Calculated properties

At the PBEsol level, In2GaAl3N6 (P3m1) shows an elastic constant C13 of 100.7 GPa, an elastic constant C33 of 333.7 GPa, an elastic constant C44 of 70.12 GPa, a Hill-averaged Poisson ratio of 0.289, a hardness (Vickers, empirical estimate) of 12.63 GPa and a speed of sound (longitudinal, polycrystalline) of 7.324 km/s.

According to r²SCAN, rock-salt ZrN (Fm-3m) (under biaxial strain of -2.4% in the (111) plane) has a unit cell dimension a of 4.546 Å, a volumetric mass density of 7.449 g cm⁻³, an average nearest-neighbor distance of 2.273 Å, a distance from zirconium to the closest atom in its first coordination shell of 2.273 Å, a longest Zr–neighbour distance in the first coordination sphere of 2.273 Å and a relative change in the (111) interplanar spacing of 2.113 %. Experiment gives unstrained ZrN (cubic, Fm-3m) a = 4.56 Å (298 K). Experiment gives unstrained ZrN (rocksalt, Fm-3m) a density of 7.3 g/cm³ (X-ray density).

At the r²SCAN level, ScInGeAl (P-1) shows a unit cell dimension a of 4.085 Å, a b of 4.076 Å, a lattice constant c of 4.624 Å, a volumetric mass density of 5.593 g cm⁻³, an average nearest-neighbor distance of 2.883 Å and a mean nearest-neighbour (NN) distance of germanium for a coordination number of 12 of 3.018 Å.

At the PBEsol level, CsInTe2 (I-4m2) shows a hole effective mass (harmonic mean over directions) of 0.743 m0, a shear modulus (VRH average) of 12.34 GPa, a VRH Young's modulus of 31.34 GPa, an elastic constant C11 of 48.69 GPa and an elastic constant C12 of 8.11 GPa.

According to r2SCAN+rVV10, CoNi2Pd (R-3m) (remark: doubtful: it includes the strain energy of another functional's geometry) has a ΔE_f of 0.06 eV per atom.

According to PBEsol+D3(BJ), GaAl3AsSb3 (P3m1) (+2.4% uniaxial strain along [0001], other dimensions held) has an energy relative to the unstrained structure of 5.866 meV per atom and a uniaxial stress (+ tensile, − compressive) of 2.872 GPa.

According to HSE06, cubic perovskite CaSnO3 (Pm-3m) has a volumetric mass density of 5.314 g cm⁻³, an average nearest-neighbor distance of 2.173 Å, a unit cell dimension a of 4.013 Å and an average distance from the Sn site to its 6 nearest neighbors of 2.006 Å. In the lab, CaSnO3 (Pm-3m) shows a = 3.8 Å (diffraction). In the lab, CaSnO3 (perovskite type, Pnma) shows a density of 5.572 g/cm³ (X-ray cell volume).

At the HISS+SOC level, La2NiPtBi2 (P-4m2) shows a mixing enthalpy with respect to F-43m LaNiBi and F-43m LaPtBi of 9.387 meV per atom.